Computed values

formula  space group  case  method  V/N [Å^3/atom]  observed
NaCl-type SrS  -  -  PBE+D3  27.2  volume 27.26 Å³/atom (diffraction)
AgCs₂SbCl₆ double perovskite  -  ε_biax = +1.2% in the (111) plane  WC  29.5  unstrained AgCs2SbCl6 (Fm-3m): volume 30.32 Å³/atom (213 K, diffraction)
NaHF₂  R3̄m  -  PET-OMAD-S (machine-learned potential)  12.1  volume 11.98 Å³/atom (diffraction)
Al₃BN₄  Cm  -  DFT (PBEsol)  9.3  -
CuLi₂Sb  F4̄3m  -  PET-OMat-S (machine-learned potential)  15.9  -
W₃Nb  Fm3̄m  -  PET-OMAD-S (machine-learned potential)  16.1  -
rock-salt CsF  Fm3̄m  ε_biax = -2% in the (001) plane  DFT (PBEsol)  25.7  unstrained CsF (Fm-3m): volume 27.11 Å³/atom (diffraction)
MoHfC₂  P4̄m2  -  vdW-DF-cx  14.1  -
alpha-WC  -  at p = 5 GPa  DFT (PBEsol)  10.2  WC (P-6m2) at ambient pressure: volume 10.32 Å³/atom (diffraction)
ZnGeN₂  R3̄m  ε_biax = +0.5% in the (0001) plane  DFT (PBEsol)  9.6  unstrained ZnGeN2 (Pna21): volume 11.40 Å³/atom (diffraction)
B2 AgMg  -  at p = 10 GPa  PBE+D4  16.0  AgMg (Pm-3m) at ambient pressure: volume 18.16 Å³/atom (diffraction)
beta-cristobalite SiO₂  I4̄2d  +2% strain applied along the [001] axis  PET-OMAD-S+D3(BJ) (machine-learned potential)  14.5  unstrained SiO2 (P3221): volume 12.56 Å³/atom (298 K, diffraction)
AlRu₂Mo  Fm3̄m  -  DFT-LDA  13.6  -
NbW  Pm3̄m  -  DFT (PBEsol)  16.5  -
Ta2MoN3  P-6m2  -  DFT-LDA  10.2  -
ZrTiC2  P4/mmm  -  DFT-LDA  11.1  -